First-principles data

| Formula | Space group | Case | observed | Theory | Remark | Calculated E_g [eV] |
|---|---|---|---|---|---|---|
| ZnAl₂Te₄ | Fd3̄m | - | - | HSE06+D3 | - | 1.2 |
| Cu2SiH2S4 | C2 | - | - | HSEsol | - | 3.1 |
| KBCl₄ | Cc | - | - | DFT-PBE | - | 5.6 |
| Li₂BaMg₂Si₂ | R3̄m | - | - | DFT-PBE | - | 0.0 |
| La₆CoBi₂ | P4/mnc | - | - | DFT-r2SCAN | - | 0.0 |
| V₂CoB₂ | Immm | - | - | DFT-r2SCAN | - | 0.0 |
| NbI₂Br₃ | P6₃/mmc | - | - | DFT-HSE06 | - | 2.0 |
| CsNa₃TiS₄ | P4̄3m | - | - | r2SCANh | - | 3.7 |
| Na₃TaO₄ | C2/c | - | - | DFT-HSE06 | - | 6.3 |
| RhSeI | P6₃mc | - | - | DFT-HSE06 | - | 0.7 |
| CuAu-type CuGaTe₂ | - | - | CuGaTe2 (chalcopyrite, I-42d): band gap = 1.23 eV | HSE06 with spin-orbit coupling | - | 0.5 |
| BaLa₂Cr₂TiO₉ | Cmmm | - | - | r2SCAN+U | - | 2.3 |
| LiBaNdTe₃ | Cmcm | - | - | DFT-PBE | 4f levels left out | 0.9 |
| GdTi₃Te₆ | R3̄ | - | - | DFT-r2SCAN | - | 0.0 |
| YSn₃ | Amm2 | - | - | DFT-r2SCAN | - | 0.0 |
| MnRhPt₂ | P4/mmm | - | - | r2SCAN+rVV10 | - | 0.0 |
| Ra₃TiS₅ | I4/mcm | - | - | DFT-HSE06 | - | 2.4 |
| LiRhTe₄ | P2₁/c | - | - | DFT-r2SCAN | - | 0.0 |
| LaMgCu2 | P63/mmc | - | - | DFT-r2SCAN | - | 0.0 |
| Li₃NbO₄ | P4̄3m | start: r²SCAN | - | GW (G0W0 from r2SCAN) | - | 8.1 |
| BiTeI | P3m1 | - | band gap = 0.38 eV (trigonal layered ambient-pressure phase) | DFT-HSE06 | - | 1.8 |
| Li₅MgSnSb | R3m | - | - | DFT-HSE06 | - | 0.3 |
| Na₃LaAl₂P₄ | P2/m | - | - | DFT-r2SCAN | - | 0.9 |
| K₂Ag(CN)₂ | P1̄ | - | - | DFT-HSE06 | - | 3.1 |
| NaBa2O | Cmme | - | - | DFT-PBEsol | - | 0.0 |
| Hg₂WSe₂ | R3m | - | - | HSEsol | - | 0.4 |
| Sc₂MgZn₂ | P4/mbm | - | - | DFT-PBE | - | 0.0 |
| TlCuF₃ | P4/mmm | - | - | DFT-HSE06 | - | 0.2 |
| AsTeBr | P3m1 | - | - | DFT-HSE06 | - | 1.4 |
| Na₂CdO₂ | P2₁/c | - | - | DFT-HSE06 | - | 2.1 |
| elpasolite Cs₂NaLuCl₆ | - | - | - | r2SCAN0 | - | 8.0 |
| Ni₃Pd | R3̄m | - | - | DFT-r2SCAN | - | 0.0 |